DFT results

formula  symmetry  theory  electronic band gap at the r2SCAN level without SOC [eV]  expt.
Mg2TaN3  C2/c  DFT (r2SCAN)  2.00  -
LiPb2GaBr6  R3  DFT (r2SCAN)  2.75  -
K2CaZr3O8  R3m  DFT (r2SCAN)  4.71  -
LiAg2ScF6  P2_1/c  DFT (r2SCAN)  2.94  -
AgCuZnSnSe4  I-4  DFT (r2SCAN)  0.13  AgCuZnSnSe4 (alloy, I-4): band gap 1.12 eV (film)
AuInS2  P2/c  DFT (r2SCAN)  1.00  -
YSiF7  P2_1/c  DFT (r2SCAN)  8.65  -
LiNH2SO3  Pca21  DFT (r2SCAN)  6.30  -
Tl2CeMgSe4  P2/m  DFT (r2SCAN)  0.40  -
Sr(OH)Cl  P6_3mc  DFT (r2SCAN)  5.71  -
Na3LiAg4F8  C2/m  DFT (r2SCAN)  1.81  -
K2CaCeSe4  P2/m  DFT (r2SCAN)  0.99  -
LaTeF  P4/nmm  DFT (r2SCAN)  1.08  -
PtSiP  Pbca  DFT (r2SCAN)  0.23  -
KCdGeP2  P-1  DFT (r2SCAN)  1.27  -
Na3LaAc2S6  C2/m  DFT (r2SCAN)  3.02  -
LiCa2InGe2  Pnma  DFT (r2SCAN)  0.20  -
Ga8O5(BO4)(BO3)3  Cm  DFT (r2SCAN)  3.58  Ga8O5(BO4)(BO3)3 (C2/m): band gap 4.46 eV (powder, hydrothermal synthesis)
KGaCl4  Pnna  DFT (r2SCAN)  5.07  -
C12H14CaN2O8  C2/m  DFT (r2SCAN)  3.16  -
MgBr2  P-3m1  DFT (r2SCAN)  5.20  band gap 8.2 eV
Sb2Te3  C2/m  DFT (r2SCAN)  0.37  Sb2Te3 (phase not stated): band gap 0.3 eV (approximate value, p-type)
Na3ScAs2Se6  C2/m  DFT (r2SCAN)  1.76  -
CdCN2  R-3m  DFT (r2SCAN)  2.78  -